DFT results

1. V2GeSn (space group P3m1): PBE mean Fermi speed 2.934 10⁵ m/s, C11 86.54 GPa, C12 96.50 GPa, C13 69.70 GPa, C33 252.1 GPa, C44 42.34 GPa
2. NiAl (space group R$\bar{3}$m): PBEsol (remark: doubtful) mean Fermi speed 6.316 10⁵ m/s
3. CdSe (space group Fm$\bar{3}$m), +1.2% [111] uniaxial strain: PW91 mean Fermi speed 4.171 10⁵ m/s, strain energy 0.693 meV per atom, σ$_{uniaxial}$ (tensile > 0) 0.808 GPa
4. ZrS$_{2}$ (space group Fm$\bar{3}$m): PBEsol mean Fermi speed 3.350 10⁵ m/s
5. α′-Ag3In (space group Pm-3m): PBEsol (remark: doubtful) mean Fermi speed 12.47 10⁵ m/s
6. B1 LaSb: PBEsol mean Fermi speed 5.081 10⁵ m/s, Hill shear modulus 31.12 GPa, aggregate Young's modulus Y (VRH) 79.02 GPa, C11 144.1 GPa, C12 13.66 GPa, C44 18.01 GPa
7. L11 CuNi: PBE mean Fermi speed 3.332 10⁵ m/s
8. WNbCN (space group P4/mmm): PBE (remark: doubtful) mean Fermi speed 6.076 10⁵ m/s
9. GaIn$_{3}$ (space group Cmmm), under 1 GPa pressure: PBE (remark: doubtful) mean Fermi speed 10.32 10⁵ m/s
10. MgRuP2 (space group R3m), on the lattice of CdRuP2: rSCAN mean Fermi speed 3.435 10⁵ m/s
11. CePtBi (space group F-43m): PBEsol mean Fermi speed 0.567 10⁵ m/s, largest local magnetic moment (spin contribution) 0.806 Bohr magnetons
12. SnMg$_{2}$Cd (space group F$\bar{4}$3m): PBE mean Fermi speed 9.266 10⁵ m/s
13. BiPb (space group R-3m): PBEsol mean Fermi speed 13.38 10⁵ m/s
14. NiCoGeSi (space group Pmm2), (100) in-plane biaxial strain of -2%: LAK mean Fermi speed 3.085 10⁵ m/s
15. hexagonal close-packed Ir: AM05+SOC (remark: doubtful) mean Fermi speed 4.842 10⁵ m/s
16. NiW (space group P4/mmm), (001) in-plane biaxial strain of -1.2%: PBEsol mean Fermi speed 3.951 10⁵ m/s, strain energy 4.520 meV per atom, ⟨σ$_{∥}$⟩ (tension positive) -4.415 GPa
17. hcp Mg (space group P6$_{3}$/mmc), under 1.5 GPa pressure: RPBE (remark: doubtful) mean Fermi speed 9.082 10⁵ m/s
18. D022 VAl3 (space group I4/mmm): r2SCAN+rVV10 mean Fermi speed 2.234 10⁵ m/s
19. L12 Pt$_{3}$Ti, under biaxial strain of +1% in the (110) plane, other dimensions fixed: PBEsol mean Fermi speed 2.707 10⁵ m/s, ⟨σ$_{∥}$⟩ (tension positive) 5.904 GPa
20. δ′-LiAl3 (space group Pm-3m), +6.75% shear strain between [001] and [110]: rev-vdW-DF2 (remark: doubtful) mean Fermi speed 11.44 10⁵ m/s
21. SnEuN$_{2}$ (space group P3m1), under biaxial strain of +1.6% in the (0001) plane, other dimensions fixed: PBEsol mean Fermi speed 0.867 10⁵ m/s, largest local magnetic moment (spin contribution) 6.454 Bohr magnetons
22. Co2FeAl (space group Fm-3m), +1% uniaxial strain along [001]: PBE mean Fermi speed 6.369 10⁵ m/s, largest local magnetic moment (spin contribution) 2.743 Bohr magnetons, strain energy 0.451 meV per atom, σ$_{uniaxial}$ (tensile > 0) 1.477 GPa [experiment: CoFe0.5Al0.5 (Pm-3m): ordered moment 2.68 μB (film, 10 nm, for Fe, 300 K, XMCD sum rules)]
23. GaCuO$_{2}$ (space group I4mm), under 4 GPa pressure: r2SCAN+D3(BJ) mean Fermi speed 3.794 10⁵ m/s
24. B2 CuPd, under 12 GPa pressure: r2SCAN mean Fermi speed 4.374 10⁵ m/s